{"compound": "CuY2CsSe4", "space_group": "Cmcm", "method": "r2SCAN+rVV10", "volume per atom [A^3/atom]": 26.9}
{"compound": "SnPb2Sr3Te6", "space_group": "C2/m", "method": "DFT-r2SCAN", "volume per atom [A^3/atom]": 36.2}
{"compound": "RaB2O4", "space_group": "Pbcn", "method": "r2SCAN+rVV10", "volume per atom [A^3/atom]": 14.8}
{"compound": "NiZrAsP", "space_group": "P4/nmm", "method": "DFT-r2SCAN", "volume per atom [A^3/atom]": 15.4}
{"compound": "IrRu2V", "space_group": "Cmcm", "method": "DFT-r2SCAN", "volume per atom [A^3/atom]": 13.6}
{"compound": "NaDyO2", "space_group": "I41/amd", "method": "r2SCANh", "volume per atom [A^3/atom]": 13.4}
{"compound": "Cd5Mn(OH)2Cl10", "space_group": "R-3m", "method": "HSE06+D3", "volume per atom [A^3/atom]": 20.5}
{"compound": "Ca2Ag5Bi5Ge5OHSe16F", "space_group": "P2_1/m", "method": "r2SCAN+rVV10", "volume per atom [A^3/atom]": 22.5}
{"compound": "InCaN", "space_group": "Cmcm", "method": "r2SCAN+rVV10", "volume per atom [A^3/atom]": 17.6}
{"compound": "Mo2Be2Mg3N6", "space_group": "P-3m1", "method": "DFT-r2SCAN", "volume per atom [A^3/atom]": 8.8}
{"compound": "Ir2Ru3V", "space_group": "P-62m", "method": "DFT-r2SCAN", "volume per atom [A^3/atom]": 13.6}
{"compound": "CdI2-type TiTe2", "method": "r2SCAN+rVV10", "volume per atom [A^3/atom]": 27.3, "experiment": "volume = 26.76 Å³/atom (diffraction)"}
{"compound": "AgTaTeO6", "space_group": "P312", "method": "DFT-r2SCAN", "volume per atom [A^3/atom]": 13.8}
{"compound": "NbTiCaNaO6", "space_group": "R3", "method": "DFT-PBEsol", "volume per atom [A^3/atom]": 11.6}
{"compound": "HfK2O3", "space_group": "Cmcm", "method": "DFT-r2SCAN", "volume per atom [A^3/atom]": 17.7}
{"compound": "Ag5V2O8", "space_group": "P-4", "method": "DFT-r2SCAN", "volume per atom [A^3/atom]": 14.7}